According to r²SCAN, Sn2CSi (P-4m2, No. 115) has an energy of formation of 0.65 eV per atom. At the PBE level, a 2D sheet of ordered W0.5Mo0.5S2 (-1.5% uniaxial strain in its plane, at right angles to a shortest lattice vector) shows an ionization potential of 5.81 eV. At the PBEsol level, W3Mn3B4 (Amm2) (+3% uniaxial strain along [001]) shows a density of states within about 0.2 eV of the Fermi level of 0.575 states/eV per atom, a spin polarisation near the Fermi level of 16.67 %, a largest spin moment on one atom of 1.910 μB, an energy relative to the unstrained cell of 11.00 meV/atom and a uniaxial stress, positive in tension of 11.46 GPa. At the PET-OMat-S (machine-learned potential) level, AuCuSn2 (Pmma, No. 51) (+1.5% shear strain between [100] and [001]) shows an energy relative to the unstrained cell of 0.396 meV/atom and a shear stress of 0.373 GPa. At the PBE level, Sr3Ti2HfO9 (P4/mmm, No. 123) (+2.25% biaxial strain in the (001) plane) shows a calculated smallest direct gap of 2.081 eV. At the GFN1-xTB (tight binding) level, B2NP (P3m1, No. 156) (+1% uniaxial strain along [0001]) shows an energy relative to the unstrained cell of 1.635 meV/atom and a uniaxial stress, positive in tension of 5.817 GPa. Experimentally, PtSi (Pnma) at ambient pressure has a volume of 14.95 Å³/atom (diffraction). At the r²SCAN level, orthorhombic platinum silicide (at 6 GPa) shows a volume of 14.6 Å³ per atom. At the PBEsol level, sodium thioarsenate (P-43m, No. 215) (on the lattice of Na3TaS4) shows a calculated band gap of 2.73 eV. At the PET-MAD-S 1.6 (machine-learned potential) level, cubic vacancy-ordered double perovskite rubidium hexaiodostannate (+2.4% biaxial strain in the (001) plane) shows an energy relative to the unstrained cell of 1.199 meV/atom and a mean in-plane stress, positive in tension of 0.228 GPa. According to AM05, Ti2TaMoSi4 (Pmm2, No. 25) has a density of states within about 0.2 eV of the Fermi level of 0.438 states/eV per atom. According to PBEsol, Ru2Co2NiSi10 (R3m, No. 160) has a density of states within about 0.4 eV of the Fermi level of 0.343 states/eV per atom. At the PBE+D3(BJ) level, a sheet of GeSnI4 (remark: doubtful) shows a hole mass (harmonic mean over directions) of 1.196 m_e. In the lab, Y2O3 (Ia-3) shows a band gap of 5.6 eV (approximate value). According to PBE, cubic Y2O3 (Ia-3) has a calculated band gap of 4.14 eV. According to LAK, PtBiSb (R3, No. 146) (-1.5% biaxial strain in the (0001) plane, other dimensions held) has a density of states within about 0.4 eV of the Fermi level of 0.191 states/eV per atom. At the PBE level, PdNi2 (Immm) (spins alternating (010) planes) (remark: doubtful) shows a density of states within about 0.4 eV of the Fermi level of 1.977 states/eV per atom. According to PBE, a 2D sheet of lithium tetrachloroaluminate (remark: without LO-TO splitting) has a top optical phonon of 473 cm⁻¹. At the vdW-DF2 level, NbWSe4 (C2/m, No. 12) (remark: doubtful) shows a density of states within about 0.4 eV of the Fermi level of 0.469 states/eV per atom. According to PBEsol, Cd2SbBr (P3m1, No. 156) has a density of 5.199 g/cm³, a mean distance to the nearest neighbour of 2.771 Å, a lattice constant a of 4.704 Å, a lattice constant c of 7.108 Å and a mean distance from the Sb site to its 4 nearest neighbours of 2.726 Å. At the MACE-MPA-0 (machine-learned potential) level, In2AlN3 (P-3m1, No. 164) (+1.2% uniaxial strain along [11-20]) shows a volume of 11.5 Å³ per atom. According to PBE, Fe2PtNi2 (R-3m) (remark: doubtful: it includes the strain energy of another functional's geometry) has an energy of formation of 0.01 eV per atom. According to TPSS, HfZrTi2N4 (Cmmm, No. 65) has a density of states within about 0.2 eV of the Fermi level of 0.418 states/eV per atom. According to r²SCAN, a 2D sheet of ordered GaTe0.5Se0.5 has a hole mass (harmonic mean over directions) of 0.207 m_e and a mean in-plane Young's modulus of the sheet of 70.79 N/m. Experiment gives unstrained BaF2 (fluorite, Fm-3m) a smallest direct gap of 11.0 eV (single crystal, Γ15-Γ1 interband transition, above exciton peak, reflection spectra). At the PBEsol level, barium fluoride (Fm-3m, No. 225) (on the lattice of SrF2) shows a calculated smallest direct gap of 7.546 eV. At the PET-OMat-S (machine-learned potential) level, HgSnSTe (P4/mmm, No. 123) (at 4 GPa) shows a volume of 25.6 Å³ per atom.